Simulation summary

Task: estimate the MACE-MPA-0+D3(BJ) (machine-learned potential) result for tetragonal KRb3Cu2Au2Cl4Br8 (P-4m2).
Answer: V/N 29.9 A^3/atom

Q: What does r2SCAN give for Ba4SeTe3 (Cmmm)?
A: The V/N is 42.2 A^3/atom.

Task: estimate the PET-OMat-S (machine-learned potential) result for Cu2Al3 (P-3m1).
Answer: V/N 14.9 A^3/atom

In experiments on ZrH (P42/mmc), the volume is 13.01 Å³/atom (diffraction).
Q: What does PBEsol give for gamma-zirconium monohydride?
A: The V/N is 12.7 A^3/atom.

Q: What does r2SCAN give for tetragonal SnGe4C (I-4m2)?
A: The V/N is 20.6 A^3/atom.

Task: estimate the MS1 result for TaNbRh6 (P4/mmm).
Answer: V/N 14.3 A^3/atom

Q: What does r2SCAN+D3(BJ) give for monoclinic La2ZnPtO6 (P2_1/c)?
A: The V/N is 12.5 A^3/atom.

Q: What does r2SCAN give for trigonal CoPdCuSn (P3m1)?
A: The V/N is 16.1 A^3/atom.

Experimentally, Li2GeO3 (Cmc21) has a volume of 10.66 Å³/atom (diffraction).
Task: estimate the HSE06 result for orthorhombic lithium metagermanate (Imm2).
Answer: V/N 10.5 A^3/atom

Q: What does PBEsol give for orthorhombic K2PtI2Br2 (Cmmm)?
A: The V/N is 36.1 A^3/atom.

Q: What does MEAM (force field) give for tetragonal Mn4Co3Ni (P4/mmm)?
A: The V/N is 11.4 A^3/atom.

Q: What does OFR2 give for Cs3KV4N8 (P-4m2)?
A: The V/N is 17.7 A^3/atom.

Q: What does SevenNet-l3i5 (machine-learned potential) give for orthorhombic Nb5Au (Cmmm)?
A: The V/N is 18.3 A^3/atom.

Q: What does PET-OMAD-S (machine-learned potential) give for rhombohedral Zr8Ga4BC3 (R-3m)?
A: The V/N is 16.7 A^3/atom.

Task: estimate the PET-OMat-S (machine-learned potential) result for CrMnAl2 (P4mm).
Answer: V/N 12.7 A^3/atom

Task: estimate the EAM (force field) result for cubic WAl (Fd-3m).
Answer: V/N 17.3 A^3/atom

Q: What does r2SCAN+D3(BJ) give for triclinic HfZrI3BrCl2 (P1)?
A: The V/N is 34.2 A^3/atom.

Q: What does PET-OMat-S (machine-learned potential) give for hexagonal Hf6Si2P (P-62m)?
A: The V/N is 18.6 A^3/atom.

Q: What does MACE-MPA-0 (machine-learned potential) give for monoclinic LuYO4 (Cm)?
A: The V/N is 12.7 A^3/atom.

Q: What does MACE-MPA-0 (machine-learned potential) give for KRbZrCl4Br2 (I-4)?
A: The V/N is 34.0 A^3/atom.

Task: estimate the HSE06 result for monoclinic GaAl3AsP2Bi (Cm).
Answer: V/N 23.6 A^3/atom

Task: estimate the r2SCAN result for tetragonal Ni4RhAl5 (P4/mmm).
Answer: V/N 12.0 A^3/atom

Q: What does r2SCAN give for monoclinic Co3Ir3Cu2Al6 (Pm) (remark: doubtful)?
A: The V/N is 13.4 A^3/atom.

Task: estimate the r2SCAN+rVV10 result for monoclinic ZrReSe4 (C2/m).
Answer: V/N 22.7 A^3/atom

Q: What does r2SCAN give for tetragonal MgNbZn2 (P4/mmm)?
A: The V/N is 16.2 A^3/atom.

Task: estimate the EAM (force field) result for tetragonal Pt4AgCu5 (P4/mmm).
Answer: V/N 13.2 A^3/atom

Task: estimate the PET-OMAD-S (machine-learned potential) result for NbC2 (P63/mmc) (remark: doubtful: it relaxed to a cell whose proportions differ from the given one's by over 8%).
Answer: V/N 8.8 A^3/atom

Task: estimate the PBEsol result for BeHg3S4 (Amm2).
Answer: V/N 22.3 A^3/atom

Q: What does SevenNet-l3i5 (machine-learned potential) give for orthorhombic MgCd2Cu (Fmmm)?
A: The V/N is 18.4 A^3/atom.

Task: estimate the r2SCAN result for trigonal YCuSe2 (P3m1).
Answer: V/N 23.1 A^3/atom

Q: What does SCAN give for orthorhombic HfTiGe2O8 (Imm2)?
A: The V/N is 10.4 A^3/atom.

Q: What does PBEsol give for orthorhombic Cs2MgZnAg2S4 (C222)?
A: The V/N is 25.9 A^3/atom.